Computed values

Formula, Symmetry, lab value, Method, Mean atomic volume [Å³/atom]
perovskite VLaO3, "Pnma, no. 62", volume 12.08 Å³/atom (diffraction), r2SCAN+U+rVV10, 12.0
Cd2Si2AsP3, C2, -, r2SCAN+rVV10, 21.6
Hf3Te2 (hafnium telluride), "I4/mmm, no. 139", -, r2SCAN+D4, 25.2
CdCu2SiTe2S2, "C2, no. 5", -, r²SCAN, 23.2
cubic As4O6, -, "volume 16.97 Å³/atom (295 K, diffraction)", r2SCAN+rVV10, 16.3
Mn3SiC, R-3m, -, r²SCAN, 12.1
Al6Sr4O12S, "I-43m, no. 217", -, r²SCAN, 17.3
BaPd4P2 (barium palladium phosphide), "P42/mnm, no. 136", -, r²SCAN, 17.7
InCu2BSe4, "I-4, no. 82", -, r²SCAN, 20.6
Ga10Ge2O19, "Pm, no. 6", -, r²SCAN, 12.6
AuIn31Sn16S16 (gold indium tin sulfide), "P1, no. 1", -, r2SCAN+rVV10, 30.3
intermetallic SrPt3Cu2, "P6/mmm, no. 191", -, GGA-PBEsol, 17.1
Zn4TeSe2S, I-42m, -, HSE, 23.6
Cu2BeSnSe4 (copper beryllium tin selenide), "I-4, no. 82", -, r²SCAN, 21.5
intermetallic Ti63Fe, "Fmm2, no. 42", -, GGA-PBEsol, 16.6
Ti3VC4, Cmmm, -, GGA-PBEsol, 9.6
ZnIn2SnN4, I-42m, -, r²SCAN, 14.5
Tl2SbSe, "P4/mmm, no. 123", -, r2SCAN+rVV10, 27.9
chalcopyrite CuBSe2, I-42d, -, r2SCAN+rVV10, 16.7
La4Bi2O (lanthanum bismuth oxide), "I4/mmm, no. 139", -, r2SCAN+rVV10, 29.7
Li3MnNb4O12, P1, -, r²SCAN, 10.9
Sc4C2S, "Cmcm, no. 63", -, r2SCAN+rVV10, 15.4
Cu8CoAl15O32, C2/m, -, r2SCAN+U, 9.3
SnGa4Sb2Se, "I-42m, no. 121", -, r²SCAN, 27.9
intermetallic ZrAuAl2, "P4/mmm, no. 123", -, r²SCAN, 17.4
Hf7MoP16O56, "P1, no. 1", -, r²SCAN, 14.6
Sr3BO3P, "P63/mmc, no. 194", volume 19.02 Å³/atom (diffraction), r²SCAN, 19.1
In4SbAs3, "P-43m, no. 215", -, r2SCAN+rVV10, 29.7
Sc7In8AlSe16 (scandium indium aluminum selenide), "C2/m, no. 12", -, HSEsol, 24.5
Y5Fe2Te2, Cmcm, volume 25.20 Å³/atom (diffraction), r2SCAN+rVV10, 25.4
wolframite-type WFeO4, -, volume 11.66 Å³/atom (diffraction), r2SCAN+rVV10, 10.9
hexagonal GaTe, P63/mmc, GaTe (C2/m): volume 29.94 Å³/atom (diffraction), r2SCAN+rVV10, 30.4